Calculated properties

At the GGA-PBEsol level, Ti2PdSb3 [P-4m2] (on the lattice of Hf2PdSb3) (remark: without LO-TO splitting) shows a maximum zone-center phonon frequency (no LO-TO splitting) of 195 cm^-1.

According to GGA-PBEsol, MoRuIrO6 [No. 156] ((0001) plane strained biaxially by -1%) (remark: without LO-TO splitting) has a maximum zone-center phonon frequency (no LO-TO splitting) of 597 cm^-1.

At the GGA-PBEsol level, ordered In0.2Ga0.8Bi [No. 119] (cell parameters taken from InGa4Sb5) (remark: without LO-TO splitting) shows a maximum zone-center phonon frequency (no LO-TO splitting) of 209 cm^-1.

At the r²SCAN level, ZrCoAs [F-43m] (-1.2% biaxial strain in the (001) plane) (remark: without LO-TO splitting) shows a maximum zone-center phonon frequency (no LO-TO splitting) of 263 cm^-1.

According to r²SCAN, InAl2NAs2 [No. 119] ((001) plane strained biaxially by +3%) (remark: without LO-TO splitting) has a maximum zone-center phonon frequency (no LO-TO splitting) of 436 cm^-1.

According to r2SCAN+rVV10, BN (boron nitride) [No. 42] (shear strain of +2.25% between the [001] and [100] directions) (remark: without LO-TO splitting) has a maximum zone-center phonon frequency (no LO-TO splitting) of 1387 cm^-1. When unstrained BN (hexagonal, AA' stacking, P63/mmc) is measured, the highest zone-centre phonon is 1367 cm⁻¹ (infrared spectroscopy).

At the r²SCAN level, KAlSe2 [No. 166] (remark: without LO-TO splitting) shows a maximum zone-center phonon frequency (no LO-TO splitting) of 360 cm^-1.

At the PET-OMat-S (machine-learned potential) level, Zr2TaSi2 [No. 127] (remark: without LO-TO splitting) shows a maximum zone-center phonon frequency (no LO-TO splitting) of 429 cm^-1.

At the rVV10 level, AgBS2 [C2/c] (-3% biaxial strain in the (001) plane, other dimensions held) (remark: without LO-TO splitting) shows a maximum zone-center phonon frequency (no LO-TO splitting) of 793 cm^-1.

According to GGA-PBEsol, V5Cu [Cmmm] (remark: without LO-TO splitting) has a maximum zone-center phonon frequency (no LO-TO splitting) of 280 cm^-1.

At the HSE06+D3 level, SbSBr (antimony sulfobromide) [No. 12] (under 8 GPa) (remark: without LO-TO splitting) shows a maximum zone-center phonon frequency (no LO-TO splitting) of 351 cm^-1.

According to rVV10, 1T-niobium ditelluride (under 1 GPa) (remark: without LO-TO splitting) has a maximum zone-center phonon frequency (no LO-TO splitting) of 246 cm^-1. When NbTe2 (monoclinic distorted 1T, C2/m) at ambient pressure is measured, the highest zone-centre phonon is 254.1 cm⁻¹ (Raman spectroscopy).